Q: What does GW (G0W0@PBE) give for BKLi2N2 in I4/mmm, tetragonal ((110) in-plane biaxial strain of +1.5%)?
A: The calculated Eg (direct) is 5.700 eV.

Task: estimate the GGA-PBE result for Al2CsGe2La in Pmm2, orthorhombic.
Answer: density of electronic states g(E) within roughly 0.2 eV on either side of the Fermi level 0.608 states/eV per atom

Task: estimate the LDA result for WMo in Cmmm.
Answer: mass density 15.31 g/cm3, average nearest-neighbor distance 2.699 Å, lattice parameter along the a axis 3.118 Å, unit-cell edge length b 4.406 Å, c-axis lattice parameter 4.418 Å and d_min(W–any atom) 2.699 Å

Q: What does WC give for NiPdV in P4/nmm, tetragonal?
A: The calculated energy gap is 0.00 eV.

Task: estimate the GGA-PBE result for In (indium) in Im-3m, cubic.
Answer: V/N 27.9 Å^3/atom
As measured, In (I4/mmm) has a volume of 25.49 Å³/atom (diffraction).

Q: What does LAK give for BaHfO6SnSr in F-43m, cubic?
A: The ΔEf is -3.17 eV atom⁻¹.

Task: estimate the r²SCAN result for CoF6LiV in P321, trigonal.
Answer: maximum site-projected spin moment 2.770 Bohr magnetons

Task: estimate the GGA-PBEsol result for C5Nb4V in R-3m, rhombohedral ((11-20) in-plane biaxial strain of -1%).
Answer: c-axis lattice parameter 37.48 Å, mass density 7.680 g/cm3, average nearest-neighbor distance 2.161 Å, d_min(Nb–first shell) 2.186 Å, largest Nb–ligand distance in the first coordination shell 2.221 Å and ε⊥ (normal to the (11-20) plane) 0.677 %

Q: What does GW (G0W0@PBE) give for HfZrO4 (HZO) in P-4m2, tetragonal (under uniaxial strain of +1.2% in the [001] direction)?
A: The calculated energy gap is 5.95 eV.

Task: estimate the PET-MAD-S 1.6 (machine-learned potential) result for AlAs2GaIn4Sb4 in Cm, monoclinic ((010) in-plane biaxial strain of +1%).
Answer: V/N 31.0 Å^3/atom

Q: What does MACE-MPA-0 (machine-learned potential) give for CrMoN2 in Pmma, orthorhombic (remark: doubtful: the cells may differ in a second way, such as a distortion that only some of them made, so their differences needn't come from the stated change)?
A: The V/N is 9.2 Å^3/atom.

Q: What does GGA-PBE give for LiPt2Sn in P63/mmc (+0.75% biaxial strain in the (0001) plane)?
A: The V/N is 18.2 Å^3/atom.

Q: What does GGA-PBEsol give for CaHf2O6Sr in Imm2, orthorhombic?
A: The conduction-band effective mass is 0.64 m_0.

Task: estimate the HSE03 result for epsilon-InSe in P-6m2.
Answer: calculated energy gap 0.89 eV
Experiment gives it a band gap of 1.31 eV (4 K, near-band-edge photoluminescence peak).

Q: What does r²SCAN give for Cd2S3SeZn2 in R3m, rhombohedral (under uniaxial strain of +1.5% in the [0001] direction)?
A: The conduction-band effective mass is 0.15 m_0.

Q: What does MACE-MPA-0 (machine-learned potential) give for PbSSeSn in R3m, rhombohedral?
A: The V/N is 27.6 Å^3/atom.

Task: estimate the rev-vdW-DF2 result for SSeSn2Te2 in P3m1, trigonal.
Answer: V/N 28.2 Å^3/atom

Q: What does MACE-MPA-0+D3(BJ) (machine-learned potential) give for 3R-tungsten disulphide (under uniaxial strain of -1% in the [0001] direction)?
A: The V/N is 17.5 Å^3/atom.
As measured, unstrained WS2 (R3m) has a volume of 17.74 Å³/atom (diffraction).

Q: What does r2SCAN+D3(BJ) give for Hg2Mg4Se3Te3 in P3m1, trigonal?
A: The lowest zone-centre optic mode frequency (negative when imaginary) is 16.63 1/cm.

Q: What does PET-OMat-S (machine-learned potential) give for Bi3GaBr3 in Pm-3m (remark: without LO-TO splitting)?
A: The maximum zone-center phonon frequency (no LO-TO splitting) is 103 1/cm.

Task: estimate the PBE0@PBE result for Al3P2As in P3m1.
Answer: calculated energy gap 2.93 eV

Q: What does GGA-PBEsol give for CsCl-type AgSc?
A: The mass density is 6.572 g/cm3, the average nearest-neighbor distance is 2.927 Å, the lattice parameter along the a axis is 3.380 Å and the average nearest-neighbor distance at the 8-coordinate Sc site is 2.927 Å.
In experiments on it, a = 3.412 Å (CsCl type, 298 K).

Q: What does rigid-ion Morse (force field) give for CoNiO6Ti2 in R3, rhombohedral (under uniaxial strain of +3.6% in the [0001] direction) (remark: not the ground state)?
A: The elastic strain energy is 9.861 meV per atom and the σ (uniaxial, tension positive) is 8.246 GPa.

Q: What does GGA-PBE give for Cu4Mg3O7 in R3m, rhombohedral?
A: The ΔEf is -1.37 eV atom⁻¹.

Q: What does HSE06@PBE give for ilmenite-type zinc metagermanate (at p = 1.5 GPa)?
A: The calculated energy gap is 4.35 eV.

Task: estimate the MACE-MPA-0 (machine-learned potential) result for LaAlO3 (LAO) in P63/mmc, hexagonal.
Answer: energy relative to the Pm-3m phase 227.9 meV per atom

Task: estimate the PET-OMat-S (machine-learned potential) result for Mn2NiAuSb2 in R3m.
Answer: VRH shear modulus G 28.65 GPa, isotropic Young's modulus in the Voigt–Reuss–Hill (VRH) scheme 77.59 GPa, elastic tensor component C11 125.1 GPa, elastic tensor component C12 69.07 GPa, elastic tensor component C13 67.17 GPa and elastic tensor component C33 141.8 GPa

Task: estimate the LAK result for GeSi2 in Imm2, orthorhombic.
Answer: V/N 21.4 Å^3/atom

Task: estimate the GGA-PBEsol result for H4MgSr in P4/mmm, tetragonal.
Answer: ΔEf -0.28 eV atom⁻¹

Task: estimate the LDA result for a sheet of GaSe.
Answer: calculated Eg (direct) 1.930 eV

Q: What does GGA-PBEsol give for SSeZn2 in P3m1, trigonal ((0001) in-plane biaxial strain of -1.2%)?
A: The hole effective mass (harmonic mean over directions) is 0.309 m_0, the elastic strain energy is 2.721 meV per atom and the average in-plane normal stress (+ tensile, − compressive) is -1.777 GPa.

Task: estimate the GW (G0W0@PBE) result for C (carbon) in Fd-3m, cubic ((001) in-plane biaxial strain of +2.4%).
Answer: calculated energy gap 4.62 eV
As measured, unstrained C (diamond, Fd-3m) has a band gap of 5.47 eV (300 K).